Calculated properties

MgZnC in No. 216 was studied in DFT-r2SCAN, where its total magnetic moment per atom equals 0.00 μ_B/atom.
LiTl2AgTe2 in No. 115 was studied in DFT-HSE06, where its calculated smallest valence-to-conduction band separation at the same k-point equals 1.89 eV.
BePO2F3 in No. 24 was studied in DFT-PBE, where its crystal density equals 1.75 g/cc and its cohesion energy equals 5.12 eV/atom.
K2Ti4F13 in No. 69 was studied in r2SCAN+U, where its crystal density equals 3.26 g/cc, its decomposition energy (negative if stable) equals 56 meV/atom and its DOS at EF equals 0.14 per eV per atom.
MgZr2N in No. 194 was studied in r2SCAN+rVV10, where its atomic volume equals 18.0 A^3/atom.
Within r2SCAN+U, Fe2TiO4 in C2/m is found to have a crystal density of 4.76 g/cc and a decomposition energy (negative if stable) of 11 meV/atom. In experiments on Fe2TiO4 (ulvöspinel, Fd-3m), the density is 4.78 g/cm³.
Within DFT-PBE, Ba2CePtO6 in No. 225 is found to have a calculated bandgap of 1.33 eV.
Within r2SCAN+U, Cs7Co7O16 in No. 81 is found to have an atomic volume of 19.5 A^3/atom.
Within DFT-PBE, Ca2NiZnP2 in P-6m2 is found to have a ΔHf of -0.84 eV/atom.
MnO(OH) in Cm was studied in DFT-r2SCAN, where its ΔHf equals -1.68 eV/atom. Measurements on MnO(OH) (monoclinic, P21/c) find a formation enthalpy of -577 kJ/mol (298 K).
SrFe3O5 in No. 63 was studied in r2SCAN+U, where its atomic volume equals 11.3 A^3/atom.
BaCdS2 in No. 62 was studied in DFT-r2SCAN, where its modulus of rigidity equals 21 GPa and its modulus of elasticity in tension equals 52 GPa.
Within r2SCAN+rVV10, cubic K2TeBr6 is found to have a crystal density of 3.80 g/cc, a decomposition energy (negative if stable) of 23 meV/atom and a cohesion energy of 2.60 eV/atom.
NbVSe4 in No. 187 (double counting: fixed, kelvin: 600) was studied in PBEsol+DMFT at 600 K with a fixed double counting, paramagnetic, where its energy gap from paramagnetic DMFT equals 0.0 eV, its mass enhancement m*/m from DFT+DMFT equals 1.5, its Sommerfeld coefficient γ per formula unit from DMFT equals 25.1 mJ/(mol K²), its maximum persistent local magnetic moment along one axis in the paramagnetic state (DMFT) equals 0.7 Bohr magnetons and its largest instantaneous local magnetic moment along one axis from DMFT equals 1.90 Bohr magnetons.
Within DFT-HSE06, Cs2PdCl6 in No. 225 is found to have a calculated bandgap of 2.58 eV.
Within r2SCAN0, cubic CaZrF6 is found to have a calculated smallest valence-to-conduction band separation at the same k-point of 10.69 eV, a crystal density of 2.65 g/cc and a decomposition energy (negative if stable) of 31 meV/atom.
KMn3O6 in Ama2 was studied in DFT-r2SCAN, where its ΔHf equals -2.07 eV/atom.
FeWO4 in No. 13 was studied in DFT-PBE, where its crystal density equals 6.71 g/cc, its decomposition energy (negative if stable) equals 82 meV/atom, its cohesion energy equals 6.03 eV/atom and its DOS at EF equals 0.56 per eV per atom. Experiment gives FeWO4 (P2/c) a density of 7.5 g/cm³.
SrAuSi in P-6m2 was studied in DFT-r2SCAN, where its atomic volume equals 24.5 A^3/atom.
Tl2ZnSe4 in I-4 was studied in DFT-r2SCAN, where its atomic volume equals 28.4 A^3/atom.
Within r2SCAN+rVV10, GaV2Cl7 in No. 148 is found to have a ΔHf of -1.58 eV/atom.
Within DFT-PBE, TiNbSi in No. 189 is found to have a ΔHf of -0.55 eV/atom.
TaW4Ge4 in No. 87 was studied in DFT-r2SCAN, where its ΔHf equals 0.04 eV/atom.
Within DFT-r2SCAN, NpCoGe in No. 62 is found to have a total magnetic moment per atom of 0.87 μ_B/atom.
Within r2SCAN+U, KVF3 in No. 194 is found to have an atomic volume of 14.7 A^3/atom. Experiment gives KVF3 (Pm-3m) a volume of 14.10 Å³/atom (diffraction).
Within DFT-PBE, Mg2FeCo3 in No. 194 is found to have an atomic volume of 13.4 A^3/atom.
CaGeO3 in No. 148 was studied in DFT-PBE, where its total magnetic moment per atom equals 0.00 μ_B/atom.
Within DFT-PBE, β-NiGa is found to have a ΔHf of -0.35 eV/atom. Measurements on it find a formation enthalpy of -91 kJ/mol, or -0.47 eV/atom (B2).
Within DFT-r2SCAN, CuFeS2 in I-42d is found to have a crystal density of 4.23 g/cc, a decomposition energy (negative if stable) of -82 meV/atom and a cohesion energy of 4.16 eV/atom. Measurements on CuFeS2 (I-42d) find a density of 4.088 g/cm³ (chalcopyrite, at STP).
Within DFT-HSE06, KSbO3 in No. 199 is found to have a calculated bandgap of 4.43 eV.
Within DFT-r2SCAN, Os2TiGe in No. 225 is found to have a K0 of 279 GPa.
beta-TiBr3 in P63/mcm (bands: r2scan) was studied in constrained RPA (on r2SCAN's bands without spin), where its constrained-RPA on-site interaction U for the frontier d manifold equals 3.8 eV, its Hund's exchange JH of the frontier d bands from constrained RPA equals 0.37 eV, its cRPA U/W ratio of the frontier d bands equals 1.08 and its ratio of the intersite electron-transfer energy cost to the hopping-induced orbital broadening equals 1.42.